According to PW91, GeSi4C (space group Imm2) has a DOS within ~0.2 eV of EF of 0.041 states/eV per atom. According to PET-OMAD-S (machine-learned potential), rock-salt ScS (space group Fm-3m) (+0.75% biaxial strain in the (110) plane) has a lowest ω_opt(Γ) (< 0 if imaginary) of 317.7 cm^-1. According to DFT (PBEsol), NbCo (space group P-6m2) has a magnetization M of 0.32 Bohr magnetons per atom. At the PBE+D3(BJ) level, Sn2S3Se (space group No. 156) shows a mean atomic volume of 23.3 Å³ per atom. According to SevenNet-0 (machine-learned potential), RuCoAl (space group No. 63) (biaxially strained by +1% in the (001) plane) has a mean atomic volume of 12.8 Å³ per atom. According to r2SCAN meta-GGA, CuAl (space group No. 221) has a mean atomic volume of 12.9 Å³ per atom. Measurements on CuAl (C2/m) find a volume of 14.03 Å³/atom (diffraction). At the PBE+D3(BJ) level, TaWMo2Se8 (space group No. 25) (biaxially strained by +1% in the (010) plane) shows a longest W–X distance (X = first-shell neighbor) of 2.547 Å and an out-of-plane strain normal to (010) of -0.353 %. According to PET-OMat-S+D3(BJ) (machine-learned potential), InGaS2 (space group No. 160) has a lowest ω_opt(Γ) (< 0 if imaginary) of 46.59 cm^-1. According to revPBE, MgZnO2 (space group No. 156) has an average electron effective mass of 0.25 m₀. At the HSE06 hybrid DFT level, In2Ga3N5 (space group C2) shows a calculated bandgap of 1.59 eV. As measured, In2Ga3N5 (alloy, P63mc) has a band gap of 2.05 eV (film, optical transmission). According to r2SCAN meta-GGA, Ta2WSi6 (space group No. 21) has a ΔHf of -0.37 eV per atom. At the r2SCAN meta-GGA level, iron(III) tantalate (space group No. 65) (remark: not the ground state) shows a largest atomic spin magnetic moment of 4.154 μ_B and a relative total energy (P21/c phase taken as zero) of -5.35 meV atom⁻¹. Measurements on FeTaO4 (P42/mnm) find an ordered moment of 2.96 μB (for Fe, 77 K). At the MEAM (force field) level, Co5Pd3 (space group No. 187) (uniaxial strain ∥ [0001]: +0.5%) shows a strain energy per atom of 0.246 meV atom⁻¹ and a uniaxial tensile stress (negative in compression) of 1.246 GPa. At the DFT (PBEsol) level, Cu2GaInSe4 (space group No. 82) (biaxially strained by +2.4% in the (001) plane) shows a strain energy per atom of 5.586 meV atom⁻¹ and a mean biaxial stress (tension positive) of 1.623 GPa. At the optB88-vdW level, HfSnTe4 (space group P2/m) shows a mean atomic volume of 33.7 Å³ per atom. According to LAK, L12 Pd3Fe (space group No. 221) has a mean atomic volume of 15.5 Å³ per atom. According to DFT (PBEsol), a 2D sheet of Pb2SSe (remark: doubtful) has an electron affinity of 3.17 eV. According to DFT (PBE), aluminium niobate (space group No. 44) (remark: doubtful) has an average electron effective mass of 1.59 m₀. According to DFT (PBEsol), ZrTiSi4 (space group No. 38) (uniaxial strain ∥ [010]: +1%) (remark: doubtful: it includes the strain energy of another functional's geometry) has a strain energy per atom of 2.542 meV atom⁻¹. At the PBE+D3(BJ) level, vanadia (space group No. 12) shows a relative total energy (Pmmn phase taken as zero) of 161.3 meV atom⁻¹. At the WC level, HfTiGe2Si2 (space group C2) (-1.2% biaxial strain in the (001) plane) shows a DOS within ~0.2 eV of EF of 0.335 states/eV per atom. At the MACE-MPA-0 (machine-learned potential) level, CuZn5O6 (space group No. 8) shows a G_Hill of 33.64 GPa, a Young's modulus (Voigt–Reuss–Hill average) of 92.72 GPa, an isotropic Poisson ratio (VRH) of 0.378, a polycrystalline longitudinal sound velocity of 5.613 km s⁻¹, a transverse acoustic velocity vT in polycrystalline form of 2.485 km s⁻¹ and a Debye temperature derived from elastic moduli of 361.2 K. At the DFT (PBEsol) level, SnSi2Ge3 (space group No. 156) (at 1 gigapascals) shows a lattice parameter a of 4.027 Å, a c-axis lattice parameter of 9.911 Å, a ρ_calc of 4.685 g/cm³, an average nearest-neighbor distance ⟨dNN⟩ of 2.420 Å, a shortest Ge nearest-neighbour distance of 2.371 Å and a longest Ge–X distance (X = first-shell neighbor) of 2.625 Å. At the DFT (PBEsol) level, TaNbCN (space group No. 174) shows a calculated bandgap of 0.00 eV.